{"formula": "La3NbO7", "sg": "Cmcm, #63", "xc": "SevenNet-l3i5 (machine-learned potential)", "volume [Å³/atom]": 15.3, "experiment": "volume = 15.01 Å³/atom (diffraction)"}
{"formula": "BAl3P3As", "sg": "Pm, #6", "xc": "DFT-LDA", "longitudinal speed of sound in a polycrystal [km/s]": 7.543, "transverse speed of sound in a polycrystal [km/s]": 4.337, "elastic Debye temperature [K]": 545.3}
{"formula": "HgZn4Se2Te3", "sg": "R3m", "xc": "DFT (PBEsol)", "volume [Å³/atom]": 26.9}
{"formula": "CoAg5", "sg": "P4/mmm, #123", "xc": "MACE-MPA-0 (machine-learned potential)", "lowest optical phonon at the zone centre (negative if imaginary) [cm⁻¹]": 51.20}
{"formula": "BaZn2MgSi2O8", "sg": "P-3, #147", "xc": "DFT (PBEsol)", "static permittivity": 11.5}
{"formula": "ordered Al0.25In0.75O", "sg": "Amm2, #38", "xc": "HISS", "bulk modulus [GPa]": 111}
{"formula": "Ta3Tl", "sg": "P4/mmm, #123", "case": "under 3 GPa pressure", "xc": "DFT-LDA", "density of states within about 0.2 eV of the Fermi level [states/eV per atom]": 0.540, "mean Fermi velocity [10⁵ m/s]": 3.632}
{"formula": "EuAg2GaGe", "sg": "I4mm, #107", "xc": "HSE06 hybrid DFT", "density of states within about 0.2 eV of the Fermi level [states/eV per atom]": 0.323, "spin polarisation near the Fermi level [%]": -0.72, "shear modulus (Hill average) [GPa]": 31.24, "Young's modulus (Hill average) [GPa]": 80.28, "elastic constant C11 [GPa]": 114.9, "elastic constant C12 [GPa]": 12.76}